Computed values

[r2SCAN meta-GGA] LiAlSi7As2 [P-3m1]: volume = 20.8 Å³/atom
[r2SCAN+rVV10] K2CuInSb2 [Ibam]: volume = 29.3 Å³/atom
[r2SCAN+rVV10] ordered MgSnAs0.5P1.5 [C2, No. 5]: volume = 25.4 Å³/atom
[r2SCAN meta-GGA] Mn2Si [P4/nmm, No. 129]: volume = 13.7 Å³/atom
[r2SCAN meta-GGA] Ba3Ru2O10 [Cm, No. 8]: volume = 18.2 Å³/atom
[r2SCAN+rVV10] YBiO4 [C2/c]: volume = 12.9 Å³/atom
[HSE06 hybrid DFT] ditantalum pentoxide [C2/c, No. 15]: volume = 13.8 Å³/atom; vs experiment: Ta2O5 (Pmmm): volume 12.73 Å³/atom (diffraction)
[r2SCAN meta-GGA] KSc4B4O2N [P-3m1, No. 164]: volume = 11.4 Å³/atom